DFT results

InS in P-6m2, sheet, 2 layers / r2SCAN+D3(BJ) / ionization potential: 6.4 eV
(110)-oriented zinc-blende ZnTe surface, slab thickness = 4.4 Å / GGA-PBE / ionization potential: 5.4 eV [lab value: ionisation energy = 5.76 eV ((110) face)]
HgS (mercury(II) sulfide) in P6_3mc, (10-10) slab, slab thickness = 3.6 Å / GGA-PBE / ionization potential: 5.0 eV [lab value: HgS (phase not stated): ionisation energy = 5.9 eV (photoelectric threshold)]
LaYO3 (lanthanum yttriate) in P3m1, (11-20) slab, slab thickness = 7.6 Å / BLYP / ionization potential: 4.0 eV
thortveitite (Sc2Si2O7) in C2/m, (110) surface, 10.2 Å film / DFT-LDA / ionization potential: 7.4 eV
(110)-oriented anatase-type zirconium(IV) oxide surface, slab thickness = 8.5 Å / HSE06@PBE / ionization potential: 7.6 eV
WMoSe4 in Pmmn, sheet, 1 layer / r2SCAN+rVV10 / ionization potential: 5.4 eV
Ge2SSe in Cm, (010) surface, 7.7 Å film / HSEsol / ionization potential: 5.2 eV [lab value: Ge2SSe (alloy, Pnma): ionisation energy = 5.6 eV (XPS)]
(11-20)-oriented B4 magnesium monoxide surface, slab thickness = 5.0 Å / HSE / ionization potential: 6.4 eV [lab value: MgO (Fm-3m): ionisation energy = 6.7 eV (MIES)]
MoSSe in Pnma, 2D sheet, thickness of 4 layers / DFT-LDA / ionization potential: 5.4 eV
(110)-oriented MgLiBi surface in F-43m, slab thickness = 4.6 Å / rSCAN (remark: doubtful: the cells may differ in a second way, such as a distortion that only some of them made, so their differences needn't come from the stated change) / ionization potential: 4.5 eV
NaNbO3 (sodium metaniobate) in R3c, (11-20) slab, slab thickness = 11.0 Å / GGA-PBE / ionization potential: 6.5 eV
(110)-oriented sphalerite-type cadmium(II) selenide surface, slab thickness = 8.6 Å / GGA-PBEsol / ionization potential: 5.7 eV [lab value: CdSe (phase not stated): ionisation energy = 6.62 eV (single crystal, (110) face, 1x1 surface)]
(001)-oriented orthorhombic strontium tin oxide surface in Pnma, slab thickness = 5.8 Å / PBEsol+D3(BJ) / ionization potential: 5.3 eV [lab value: SrSnO3 (Pnma): ionisation energy = 7.923 eV (film, 11 nm, in situ UPS)]
(001)-oriented rock-salt silver monochloride surface, slab thickness = 10.9 Å / PBE0@PBE / ionization potential: 7.0 eV [lab value: AgCl (Fm-3m): ionisation energy = 6 eV (photoemission threshold)]
InAlSeTe in P3m1, 2D sheet, thickness of 3 layers / optB88-vdW (remark: doubtful) / ionization potential: 5.7 eV